When a neutral Mo-on-Pd antisite (next to 2 Mg, 2 Mo and 8 Pd) in MgMoPd6 [P4/mmm] (32-atom cell, from the pure elements) is calculated with HSE06 hybrid DFT (remark: doubtful: it includes the strain energy of another functional's geometry), the defect formation energy is 1.0 eV. When barium molybdate [P2₁/m] is calculated with HSE06 hybrid DFT, the volume is 18 Å³/atom. Experimentally, BaMoO4 (I41/a) has a volume of 16.67 Å³/atom (298 K, diffraction). We ran PET-OMat-S (machine-learned potential) on RuRhNi₂Cu₈ [I4/mmm] and found that its volume is 12 Å³/atom. When the (100) surface plane of ZrTi₄Ir [C2/m] (t_film = 4.0 Å) is calculated with HSE06 hybrid DFT, the work function is 3.8 eV.